DFT results

Crystal & Symmetry & Functional & Remark & Result & observed \\
\hline
delafossite CuRhO$_{2}$ & R$\bar{3}$m, No. 166 & DFT-r2SCAN & - & highest phonon frequency 720 cm-1; highest longitudinal phonon frequency at gamma 720 cm-1; mean phonon frequency 372 cm-1; Debye temperature of the mean phonon frequency 713 K; widest phonon gap 80 cm-1; zero point energy 69.1 meV/atom & - \\
V2AlC MAX phase & P63/mmc & DFT-r2SCAN & - & highest phonon frequency 726 cm-1; mean phonon frequency 377 cm-1; Debye temperature of the mean phonon frequency 723 K; widest phonon gap 243 cm-1; zero point energy 70.1 meV/atom; isochoric specific heat at 298 K 0.534 J/(g K) & Debye temperature 681 K (211 MAX phase, calorimetric) \\
TiMnRhSi & F$\bar{4}$3m, No. 216 & DFT-r2SCAN & - & highest phonon frequency 429 cm-1; highest longitudinal phonon frequency at gamma 399 cm-1; mean phonon frequency 258 cm-1; Debye temperature of the mean phonon frequency 495 K; widest phonon gap 18 cm-1; zero point energy 48.0 meV/atom & - \\
YNi$_{4}$Si & Cmmm, No. 65 & DFT-r2SCAN & - & highest phonon frequency 402 cm-1; mean phonon frequency 204 cm-1; Debye temperature of the mean phonon frequency 392 K; widest phonon gap 52 cm-1; zero point energy 38.0 meV/atom; isochoric specific heat at 298 K 0.389 J/(g K) & - \\
LiNdGeO4 & Pbcn & DFT-r2SCAN & - & highest phonon frequency 836 cm-1; highest longitudinal phonon frequency at gamma 836 cm-1; mean phonon frequency 374 cm-1; Debye temperature of the mean phonon frequency 717 K; widest phonon gap 125 cm-1; zero point energy 69.5 meV/atom & - \\
La$_{2}$B$_{4}$O$_{9}$ & P$\bar{1}$, No. 2 & DFT-r2SCAN & - & highest phonon frequency 1402 cm-1; highest longitudinal phonon frequency at gamma 1402 cm-1; mean phonon frequency 565 cm-1; Debye temperature of the mean phonon frequency 1084 K; widest phonon gap 48 cm-1; zero point energy 105.1 meV/atom & - \\
C$_{2}$H$_{4}$N$_{8}$O$_{2}$Zn & C2/c, No. 15 & r²SCAN+rVV10 & - & highest phonon frequency 3498 cm-1; highest longitudinal phonon frequency at gamma 3498 cm-1; mean phonon frequency 906 cm-1; Debye temperature of the mean phonon frequency 1739 K; widest phonon gap 1681 cm-1; zero point energy 168.6 meV/atom & - \\
cubic perovskite CsCdF₃ & - & DFT-r2SCAN & - & highest phonon frequency 470 cm-1; highest longitudinal phonon frequency at gamma 429 cm-1; mean phonon frequency 173 cm-1; Debye temperature of the mean phonon frequency 332 K; widest phonon gap 35 cm-1; zero point energy 32.2 meV/atom & Debye temperature 284.2 K (perovskite (cubic), 298 K, from elastic constants, from room-temperature elastic constants, Hill average) \\
Ga7BN8 & Cm & DFT-r2SCAN & - & highest phonon frequency 835 cm-1; highest longitudinal phonon frequency at gamma 835 cm-1; mean phonon frequency 451 cm-1; Debye temperature of the mean phonon frequency 865 K; widest phonon gap 79 cm-1; zero point energy 83.8 meV/atom & - \\
LaNi$_{2}$P$_{2}$ & I4/mmm, No. 139 & DFT-r2SCAN & - & highest phonon frequency 341 cm-1; mean phonon frequency 193 cm-1; Debye temperature of the mean phonon frequency 370 K; widest phonon gap 54 cm-1; zero point energy 35.9 meV/atom; isochoric specific heat at 298 K 0.360 J/(g K) & Debye temperature 426 K (ThCr2Si2-type body-centred tetragonal, ceramic, calorimetric, low-temperature heat capacity) \\
spinel Lu$_{2}$CdS$_{4}$ & - & DFT-r2SCAN & - & highest phonon frequency 349 cm-1; mean phonon frequency 182 cm-1; Debye temperature of the mean phonon frequency 350 K; widest phonon gap 31 cm-1; zero point energy 33.9 meV/atom; isochoric specific heat at 298 K 0.274 J/(g K) & - \\
scheelite-type ScVO4 & I41/a & DFT-r2SCAN & - & highest phonon frequency 915 cm-1; highest longitudinal phonon frequency at gamma 914 cm-1; mean phonon frequency 402 cm-1; Debye temperature of the mean phonon frequency 771 K; widest phonon gap 157 cm-1; zero point energy 74.8 meV/atom & - \\
Sb2O2(SO4) & P21212 & r²SCAN+rVV10 & - & highest phonon frequency 1188 cm-1; highest longitudinal phonon frequency at gamma 1188 cm-1; mean phonon frequency 425 cm-1; Debye temperature of the mean phonon frequency 816 K; widest phonon gap 215 cm-1; zero point energy 79.1 meV/atom & - \\
CaMnP₄O₁₂ & C2/c, No. 15 & r²SCAN+U & - & highest phonon frequency 1355 cm-1; highest longitudinal phonon frequency at gamma 1343 cm-1; mean phonon frequency 513 cm-1; Debye temperature of the mean phonon frequency 985 K; widest phonon gap 102 cm-1; zero point energy 95.5 meV/atom & - \\
ScGaAl$_{2}$O$_{6}$ & C2/c, No. 15 & DFT-r2SCAN & - & highest phonon frequency 901 cm-1; highest longitudinal phonon frequency at gamma 901 cm-1; mean phonon frequency 437 cm-1; Debye temperature of the mean phonon frequency 838 K; widest phonon gap 0 cm-1; zero point energy 81.3 meV/atom & - \\
Sr$_{3}$FeSn$_{2}$O$_{9}$ & P$\bar{3}$m1, No. 164 & r²SCAN+U & has imaginary modes; may be too low, without LO-TO splitting & highest phonon frequency 827 cm-1 & - \\
Li3AlN2 & Ia-3 & DFT-r2SCAN & - & highest phonon frequency 860 cm-1; highest longitudinal phonon frequency at gamma 860 cm-1; mean phonon frequency 477 cm-1; Debye temperature of the mean phonon frequency 915 K; widest phonon gap 0 cm-1; zero point energy 88.7 meV/atom & - \\
CH$_{3}$NH$_{3}$AsO$_{2}$·H$_{2}$O & P2$_{1}$, No. 4 & r²SCAN+rVV10 & - & highest phonon frequency 3385 cm-1; highest longitudinal phonon frequency at gamma 3385 cm-1; mean phonon frequency 1174 cm-1; Debye temperature of the mean phonon frequency 2253 K; widest phonon gap 1083 cm-1; zero point energy 218.4 meV/atom & - \\
CaY$_{2}$Ge$_{4}$O$_{12}$ & Cmme, No. 67 & DFT-r2SCAN & - & highest phonon frequency 900 cm-1; highest longitudinal phonon frequency at gamma 890 cm-1; mean phonon frequency 385 cm-1; Debye temperature of the mean phonon frequency 739 K; widest phonon gap 118 cm-1; zero point energy 71.7 meV/atom & - \\
MgCu2-type YNi$_{2}$ & - & DFT-r2SCAN & - & highest phonon frequency 251 cm-1; mean phonon frequency 160 cm-1; Debye temperature of the mean phonon frequency 308 K; widest phonon gap 0 cm-1; zero point energy 29.8 meV/atom; isochoric specific heat at 298 K 0.344 J/(g K) & YNi2 (F-43m): Debye temperature 295 K (polycrystal, calorimetric, Cp/T against T² below 4 K) \\
Zn2Ge3O8 & C2/m & DFT-r2SCAN & - & highest phonon frequency 789 cm-1; mean phonon frequency 403 cm-1; Debye temperature of the mean phonon frequency 772 K; widest phonon gap 9 cm-1; zero point energy 74.9 meV/atom; isochoric specific heat at 298 K 0.490 J/(g K) & - \\
SrLaCuTe$_{2}$S & Cmcm, No. 63 & r²SCAN+rVV10 & - & highest phonon frequency 281 cm-1; mean phonon frequency 118 cm-1; Debye temperature of the mean phonon frequency 227 K; widest phonon gap 14 cm-1; zero point energy 22.0 meV/atom; isochoric specific heat at 298 K 0.251 J/(g K) & - \\
Sr$_{3}$NbO$_{6}$ & P2$_{1}$/c, No. 14 & DFT-r2SCAN & has imaginary modes; may be too low, without LO-TO splitting & highest phonon frequency 715 cm-1 & - \\
MnGaB & Cmmm & DFT-r2SCAN & - & highest phonon frequency 914 cm-1; mean phonon frequency 323 cm-1; Debye temperature of the mean phonon frequency 619 K; widest phonon gap 134 cm-1; zero point energy 60.0 meV/atom; isochoric specific heat at 298 K 0.440 J/(g K) & - \\
Pd$_{25}$Ge$_{9}$ & P$\bar{3}$, No. 147 & DFT-r2SCAN & - & highest phonon frequency 246 cm-1; mean phonon frequency 137 cm-1; Debye temperature of the mean phonon frequency 264 K; widest phonon gap 18 cm-1; zero point energy 25.5 meV/atom; isochoric specific heat at 298 K 0.245 J/(g K) & - \\
LaMnOTe$_{2}$ & C2/m, No. 12 & DFT-r2SCAN & - & highest phonon frequency 428 cm-1; mean phonon frequency 156 cm-1; Debye temperature of the mean phonon frequency 300 K; widest phonon gap 51 cm-1; zero point energy 29.1 meV/atom; isochoric specific heat at 298 K 0.252 J/(g K) & - \\
ZrNiP$_{2}$ & P4/nmm, No. 129 & DFT-r2SCAN & - & highest phonon frequency 375 cm-1; mean phonon frequency 232 cm-1; Debye temperature of the mean phonon frequency 444 K; widest phonon gap 13 cm-1; zero point energy 43.1 meV/atom; isochoric specific heat at 298 K 0.420 J/(g K) & - \\
Nb3VS6 & P6322 & DFT-r2SCAN & may be too low, without LO-TO splitting & highest phonon frequency 420 cm-1 & - \\
ordered HgTe$_{0.8}$Se$_{0.2}$ & R3m, No. 160 & r²SCAN+rVV10 & may be too low, without LO-TO splitting & highest phonon frequency 163 cm-1 & - \\
BaGe4O9 & P321 & DFT-r2SCAN & - & highest phonon frequency 921 cm-1; mean phonon frequency 405 cm-1; Debye temperature of the mean phonon frequency 778 K; widest phonon gap 72 cm-1; zero point energy 75.4 meV/atom; isochoric specific heat at 298 K 0.437 J/(g K) & - \\
CoAl$_{2}$Si$_{2}$ & C2/m, No. 12 & DFT-r2SCAN & - & highest phonon frequency 439 cm-1; mean phonon frequency 266 cm-1; Debye temperature of the mean phonon frequency 511 K; widest phonon gap 0 cm-1; zero point energy 49.5 meV/atom; isochoric specific heat at 298 K 0.637 J/(g K) & - \\
pyrite-type NiP$_{2}$ & - & DFT-r2SCAN & may be too low, without LO-TO splitting & highest phonon frequency 507 cm-1 & - \\